DFT results

iron pyroborate [P-1] by RPBE => volume 10.3 Å³/atom
hexagonal close-packed zinc by r2SCAN => volume 14.3 Å³/atom; vs measured: volume = 15.21 Å³/atom (diffraction)
NaCl-type sodium bromide by r²SCANh => volume 26.3 Å³/atom; vs measured: volume = 26.65 Å³/atom (305 K, diffraction)
AgPd(IO3)3 [P-1] by r2SCAN => volume 15.8 Å³/atom; vs measured: volume = 15.61 Å³/atom (173 K, diffraction)
kesterite CZGS [I-4] by PBE => volume 19.1 Å³/atom
hcp technetium [P63/mmc] by optB86b-vdW => volume 14.2 Å³/atom; vs measured: volume = 14.30 Å³/atom (diffraction)
EuGa2Se4 [Fddd] by RPBE => volume 28.7 Å³/atom; vs measured: volume = 26.18 Å³/atom (diffraction)
CdFe2O4 spinel ferrite by optB86b-vdW => volume 11.8 Å³/atom
kesterite copper zinc tin sulfide by B3LYP => volume 21.2 Å³/atom; vs measured: volume = 20.02 Å³/atom (293 K, diffraction)
CePt2 [Fd-3m] by rev-vdW-DF2 => volume 19.2 Å³/atom
tricobalt tetrasulfide [Fd-3m] by PBE => volume 14.3 Å³/atom; vs measured: volume = 14.91 Å³/atom (diffraction)
B2 cesium chloride by rev-vdW-DF2 => volume 34.4 Å³/atom; vs measured: volume = 35.04 Å³/atom (diffraction)
A-type cerium sesquioxide by revPBE => volume 15.8 Å³/atom; vs measured: Ce2O3 (P321): volume = 15.80 Å³/atom (diffraction)
berthierite (FeSb2S4) [Pnma] by PBE => volume 20.3 Å³/atom; vs measured: volume = 21.65 Å³/atom (diffraction)
hexagonal close-packed ruthenium metal by LDA => volume 13.1 Å³/atom; vs measured: volume = 13.55 Å³/atom (diffraction)
AlB2-type TaB2 [P6/mmm] by rev-vdW-DF2 => volume 9.2 Å³/atom; vs measured: volume = 8.90 Å³/atom (diffraction)
MgTe2O5 [Pbcn] by HSEsol => volume 14.1 Å³/atom; vs measured: volume = 14.44 Å³/atom (295 K, diffraction)
α-ZrSi [Pnma] by r²SCAN0 => volume 17.4 Å³/atom; vs measured: volume = 17.41 Å³/atom (diffraction)
face-centered cubic iridium by r²SCAN0 => volume 13.8 Å³/atom; vs measured: volume = 14.15 Å³/atom (diffraction)
MnP-type PtGe [Pnma] by HSE06 => volume 16.3 Å³/atom; vs measured: volume = 16.08 Å³/atom (diffraction)
half-Heusler TiCoSb [F-43m] by PBE+D3 => volume 16.4 Å³/atom
CaSiN2 [Pbca] by PBE => volume 12.3 Å³/atom; vs measured: volume = 12.11 Å³/atom (150 K, diffraction)
delafossite silver indium oxide [R-3m] by HSEsol => volume 14.3 Å³/atom; vs measured: volume = 14.63 Å³/atom (diffraction)
delafossite LaCuO2 [R-3m] by r2SCAN => volume 18.1 Å³/atom; vs measured: volume = 18.10 Å³/atom (diffraction)
alpha-Fe2O3 [R-3c] by PBE0 => volume 10.0 Å³/atom; vs measured: volume = 10.09 Å³/atom (diffraction)
lead sesquioxide [P21/c] by revPBE => volume 16.9 Å³/atom; vs measured: volume = 15.28 Å³/atom (diffraction)
iridium sesquisulfide [Pbcn] by SCAN => volume 15.6 Å³/atom
tetragonal TlS [I4/mcm] by vdW-DF-cx => volume 25.4 Å³/atom; vs measured: volume = 25.76 Å³/atom (diffraction)
BaSn2S5 [Pccn] by LDA => volume 23.9 Å³/atom; vs measured: volume = 25.21 Å³/atom (293 K, diffraction)
rock-salt HfN [Fm-3m] by r²SCAN-L => volume 11.7 Å³/atom; vs measured: volume = 11.53 Å³/atom (diffraction)
Ag [Fm-3m] by revTPSS => volume 16.6 Å³/atom; vs measured: volume = 17.05 Å³/atom (293 K, diffraction)
europium(II,III) sulfide [I-43d] by rev-vdW-DF2 => volume 21.9 Å³/atom; vs measured: volume = 20.52 Å³/atom (diffraction)